Computed values

r2SCAN shifted to the HSE06 gap gives orthorhombic K2Mo2O11Se2 (space group Pnma, No. 62) a long-wavelength index of refraction of 1.99, an optical dielectric constant of 3.96, a refractive index n (λ = 589 nm) of 2.06, a Δn(λ → ∞) of 0.139, a birefringence (λ = 589 nm) of 0.153 and an Abbe no. of 21.

r2SCAN+rVV10 shifted to the HSE06 gap predicts that rock-salt barium telluride (space group Fm-3m, No. 225) has a long-wavelength index of refraction of 2.32, an optical dielectric constant of 5.39, a refractive index n (λ = 589 nm) of 2.53, a direct absorption edge (α = 1 μm⁻¹) of 2.71 eV, a theoretical absorption edge offset above E_g of 0.41 eV and a direct absorption edge (α = 10 μm⁻¹) of 2.89 eV. In the lab, it shows a refractive index of 2.44 (at 589 nm) and an electronic permittivity of 5.66 (rock-salt).

r2SCAN+U shifted to the HSE06 gap gives RbIn2CrF6 (space group Pnnm) a long-wavelength index of refraction of 1.73, an optical dielectric constant of 3.01, a refractive index n (λ = 589 nm) of 1.78, a Δn(λ → ∞) of 0.038, a birefringence (λ = 589 nm) of 0.042 and an Abbe no. of 21.

r2SCAN+rVV10 shifted to the HSE06 gap predicts that tetragonal InK3Br4 (space group I4/mmm, No. 139) has a long-wavelength index of refraction of 1.85, an optical dielectric constant of 3.43, a refractive index n (λ = 589 nm) of 1.95, a Δn(λ → ∞) of 0.073, a birefringence (λ = 589 nm) of 0.129 and an Abbe no. of 9.4.

r2SCAN+rVV10 shifted to the HSE06 gap gives hexagonal NaKS2 (space group P-62m, No. 189) a long-wavelength index of refraction of 1.83, an optical dielectric constant of 3.34, a refractive index n (λ = 589 nm) of 1.88, a Δn(λ → ∞) of 0.296, a birefringence (λ = 589 nm) of 0.329 and a direct absorption edge (α = 1 μm⁻¹) of 4.31 eV.

r2SCAN+rVV10 shifted to the HSE06 gap predicts that K3ICl2 (space group P-3m1) has a long-wavelength index of refraction of 1.63, an optical dielectric constant of 2.65, a refractive index n (λ = 589 nm) of 1.65, a Δn(λ → ∞) of 0.007, a birefringence (λ = 589 nm) of 0.007 and an Abbe no. of 36.

r2SCAN shifted to the HSE06 gap+SOC predicts that tetragonal HfRb2I2Cl4 (space group I4/mmm, No. 139) has a long-wavelength index of refraction of 1.86, an optical dielectric constant of 3.45, a refractive index n (λ = 589 nm) of 1.91, a Δn(λ → ∞) of 0.091, a birefringence (λ = 589 nm) of 0.116 and an Abbe no. of 20.

r2SCAN shifted to the HSE06 gap gives layered perovskite Ti2Ca3O7 a long-wavelength index of refraction of 2.11, an optical dielectric constant of 4.45, a refractive index n (λ = 589 nm) of 2.18, a Δn(λ → ∞) of 0.034, a birefringence (λ = 589 nm) of 0.035 and an Abbe no. of 23. Measurements on it find a refractive index of 2.22 (at 589 nm, in the basal plane).

r2SCAN+rVV10 shifted to the HSE06 gap predicts that orthorhombic VTl2KO4 (space group Pmn21, No. 31) has a long-wavelength index of refraction of 2.10, an optical dielectric constant of 4.43, a refractive index n (λ = 589 nm) of 2.21, a Δn(λ → ∞) of 0.047, a birefringence (λ = 589 nm) of 0.059 and an Abbe no. of 13.

r2SCAN shifted to the HSE06 gap gives Gd3NbO7 (space group P-1) a long-wavelength index of refraction of 2.09, an optical dielectric constant of 4.37, a refractive index n (λ = 589 nm) of 2.14, a Δn(λ → ∞) of 0.050, a birefringence (λ = 589 nm) of 0.055 and an Abbe no. of 32.

r2SCAN shifted to the HSE06 gap gives orthorhombic Sr4N2Se (space group Cmcm, No. 63) a long-wavelength index of refraction of 2.44, an optical dielectric constant of 5.93, a refractive index n (λ = 589 nm) of 2.86, a Δn(λ → ∞) of 0.141, a birefringence (λ = 589 nm) of 0.426 and a direct absorption edge (α = 1 μm⁻¹) of 1.54 eV.

r2SCAN+rVV10 shifted to the HSE06 gap predicts that orthorhombic SnAg2TeS2 (space group Imm2, No. 44) has a long-wavelength index of refraction of 2.89, an optical dielectric constant of 8.37, a refractive index n (λ = 589 nm) of 3.13, a Δn(λ → ∞) of 0.138, a birefringence (λ = 589 nm) of 0.145 and a direct absorption edge (α = 1 μm⁻¹) of 1.00 eV.

r2SCAN+rVV10 shifted to the HSE06 gap predicts that tetragonal germanium monosulfide (space group P4/m, No. 83) has a long-wavelength index of refraction of 2.82, an optical dielectric constant of 7.98, a refractive index n (λ = 589 nm) of 3.26, a Δn(λ → ∞) of 0.094, a birefringence (λ = 589 nm) of 0.302 and a direct absorption edge (α = 1 μm⁻¹) of 2.20 eV. When GeS (Pnma) is measured, the refractive index is 3.48 (at 589 nm) and the electronic permittivity is 14.8 (along c).

r2SCAN+U shifted to the HSE06 gap predicts that monoclinic MnBi12O20 (space group C2, No. 5) has a long-wavelength index of refraction of 2.29, an optical dielectric constant of 5.27, a refractive index n (λ = 589 nm) of 2.38, a Δn(λ → ∞) of 0.029, a birefringence (λ = 589 nm) of 0.042 and a direct absorption edge (α = 1 μm⁻¹) of 3.23 eV.

r2SCAN+U shifted to the HSE06 gap predicts that tetragonal TaCrCuO6 (space group P42nm, No. 102) has a long-wavelength index of refraction of 3.08, an optical dielectric constant of 9.51, a refractive index n (λ = 589 nm) of 3.21, a Δn(λ → ∞) of 0.113, a birefringence (λ = 589 nm) of 0.095 and a direct absorption edge (α = 1 μm⁻¹) of 1.50 eV.

r2SCAN shifted to the HSE06 gap predicts that tetragonal SnBa2O2Se2 (space group I4/mmm, No. 139) has a long-wavelength index of refraction of 2.40, an optical dielectric constant of 5.77, a refractive index n (λ = 589 nm) of 2.47, a Δn(λ → ∞) of 0.292, a birefringence (λ = 589 nm) of 0.333 and a direct absorption edge (α = 1 μm⁻¹) of 1.48 eV.

r2SCAN+U shifted to the HSE06 gap predicts that orthorhombic VSrO3 (space group Cmcm, No. 63) has a long-wavelength index of refraction of 1.76, an optical dielectric constant of 3.10, a refractive index n (λ = 589 nm) of 1.80, a Δn(λ → ∞) of 0.139, a birefringence (λ = 589 nm) of 0.153 and an Abbe no. of 27.

r2SCAN+rVV10 shifted to the HSE06 gap gives trigonal ZrRb2As2S6 (space group P-3, No. 147) a long-wavelength index of refraction of 2.46, an optical dielectric constant of 6.03, a refractive index n (λ = 589 nm) of 2.79, a Δn(λ → ∞) of 0.375, a birefringence (λ = 589 nm) of 0.642 and a direct absorption edge (α = 1 μm⁻¹) of 2.54 eV.

r2SCAN shifted to the HSE06 gap predicts that Na3AgHf2Se6 (space group C2/m) has a long-wavelength index of refraction of 2.63, an optical dielectric constant of 6.91, a refractive index n (λ = 589 nm) of 3.01, a Δn(λ → ∞) of 0.250, a birefringence (λ = 589 nm) of 0.492 and a direct absorption edge (α = 1 μm⁻¹) of 2.33 eV.

r2SCAN+rVV10 shifted to the HSE06 gap gives monoclinic ErPm2Rb3S6 (space group C2/m, No. 12) a long-wavelength index of refraction of 2.16, an optical dielectric constant of 4.65, a refractive index n (λ = 589 nm) of 2.26, a Δn(λ → ∞) of 0.097, a birefringence (λ = 589 nm) of 0.124 and an Abbe no. of 15.

r2SCAN shifted to the HSE06 gap gives trigonal AgLuSe2 (space group P-3m1, No. 164) a long-wavelength index of refraction of 2.80, an optical dielectric constant of 7.85, a refractive index n (λ = 589 nm) of 3.11, a Δn(λ → ∞) of 0.012, a birefringence (λ = 589 nm) of 0.022 and a direct absorption edge (α = 1 μm⁻¹) of 2.61 eV.

r2SCAN shifted to the HSE06 gap predicts that cubic AlZnIrZr (space group F-43m, No. 216) has a long-wavelength index of refraction of 4.83, an optical dielectric constant of 23.3, a refractive index n (λ = 589 nm) of 4.97, a direct absorption edge (α = 1 μm⁻¹) of 1.37 eV, a theoretical absorption edge offset above E_g of 1.00 eV and a direct absorption edge (α = 10 μm⁻¹) of 1.45 eV.

r2SCAN+rVV10 shifted to the HSE06 gap gives Rb2AgPa2Se6 (space group C2/m) a long-wavelength index of refraction of 2.56, an optical dielectric constant of 6.56, a refractive index n (λ = 589 nm) of 2.59, a Δn(λ → ∞) of 0.660, a birefringence (λ = 589 nm) of 0.503 and a direct absorption edge (α = 1 μm⁻¹) of 1.11 eV.

r2SCAN shifted to the HSE06 gap gives rhombohedral Cu3LaSe3 (space group R-3, No. 148) a long-wavelength index of refraction of 2.97, an optical dielectric constant of 8.80, a refractive index n (λ = 589 nm) of 3.55, a Δn(λ → ∞) of 0.144, a birefringence (λ = 589 nm) of 0.318 and a direct absorption edge (α = 1 μm⁻¹) of 2.26 eV.